DFT results

We ran r2SCAN, without spin-orbit coupling, over all directions on SrB2S4 (P21/c) and found that its mean electron effective mass is 1.81 m_e.

We ran r2SCAN+rVV10 on Co₃Ga₂Ge₂(100) surface (Immm) and found that its work function is 4.84 eV.

When Nb5In2 (C2/m) is calculated with r2SCAN, the density is 8.66 g/cm³, the energy above competing phases is 56 meV/atom, the cohesive energy is 5.31 eV/atom and the states at Fermi level is 0.88 per eV per atom.

When CaRh₂Sn(210) surface (Fm3̄m) is calculated with r2SCAN, the surface energy is 1.20 J/m2.

We ran HSE06 on Ag8Zn3Sc4ZrF28 (P1) and found that its calculated band gap is 3.06 eV.

When Mg2RhAg (P4/mmm) is calculated with r2SCAN+rVV10, the net magnetic moment is 0.00 μB/atom.

We ran HSE06 on keatite silica and found that its calculated least direct gap is 7.61 eV. As measured, SiO2 (P42/mnm) has an optical gap of 8.75 eV (single crystal, 290 K, optical absorption threshold).

We ran r2SCAN on ErNiGeSi₂(111) surface (Cmmm) (spin-paired calculation) and found that its surface energy is 1.39 J/m2.

When YNbSi (P4/nmm) is calculated with r2SCAN, the largest atomic moment is 0.22 μB, the magnetisation is 0.13 T, the size of the spin polarisation at Fermi level is 31 % and the lead of parallel spins over the best other order is 8 meV per magnetic atom.

We ran G₀W₀@r2SCAN on lithium gallate (LiGaO₂) (Pna2₁) (atoms: as cut) and found that its calculated band gap by G0W0 is 6.22 eV. In the lab, it shows a band gap of 5.6 eV (orthorhombic).

When Dy2Zr2N3 (C2/m) is calculated with r2SCAN, the density is 8.45 g/cm³, the energy above competing phases is 40 meV/atom and the states at Fermi level is 0.33 per eV per atom.

When Tl on Cd's site in CdBeTe2 (Pna21) is calculated with the study of a defect (r2SCAN+rVV10, against HSE06's band edges, with one trapped carrier's self-interaction removed), the defect's formation energy in mid-gap, under the growth that favours it is 0.83 eV.

When ordered Hg₀.₇₅Cd₀.₂₅Se (Pmn2₁) is calculated with r2SCANh, the net magnetic moment is 0.00 μB/atom.

When the point defect Ge_{P} in beryllium diphosphide (BeP₂) (C2/c) is calculated with r2SCAN, against HSE06's band edges, the defect's acceptor level, above the valence-band top is 0.87 eV and the defect's deepest level, from the nearer band edge is 0.68 eV.

When LiPd₃Si₂ (Imm2) is calculated with r2SCAN, the density is 6.73 g/cm³, the energy above competing phases is -9 meV/atom, the cohesive energy is 4.51 eV/atom and the states at Fermi level is 0.21 per eV per atom.

We ran r2SCAN on TiSnO₃(110) surface (I4/m) and found that its ionization energy is 5.49 eV.

We ran rev-vdW-DF2 on gallium telluride (GaTe) (R3̄m) and found that its formation energy is -0.32 eV/atom. In experiments on GaTe (C2/m), the formation enthalpy is -78 kJ/mol, or -0.40421 eV/atom (298 K, calorimetry).

We ran r2SCAN+rVV10 on Nb₂PdTe₆ (C2/m) and found that its formation energy is -0.47 eV/atom.

When Nd2O2(O2) (C2/m) is calculated with r2SCAN, the density is 6.69 g/cm³ and the energy above competing phases is -58 meV/atom.

We ran r2SCAN on LiUNbO₆ (P2₁/c) and found that its density is 5.89 g/cm³, its energy above competing phases is -12 meV/atom and its cohesive energy is 6.40 eV/atom.

When thortveitite-type calcium pyroarsenate is calculated with HSE06, the formation energy is -2.16 eV/atom.

When CdIn₄As₄Se (R3m) is calculated with the study of doping limits (r2SCAN+rVV10, against HSE06's band edges), the n-type doping limit below the conduction-band bottom is -0.60 eV, the p-type doping limit above the valence-band top is 0.16 eV and the lower doping limit is -0.60 eV.

When the neutral point defect Vac_{Zr} in ZrAu₂Cd (Fm3̄m) (zirconium-rich environment) is calculated with r2SCAN, the formation energy is 2.56 eV.

When the (102) surface of Cu2BeSnS4 (I-4) is calculated with r2SCAN+rVV10, the semilocal ionisation energy is 5.61 eV and the semilocal electron affinity is 4.70 eV.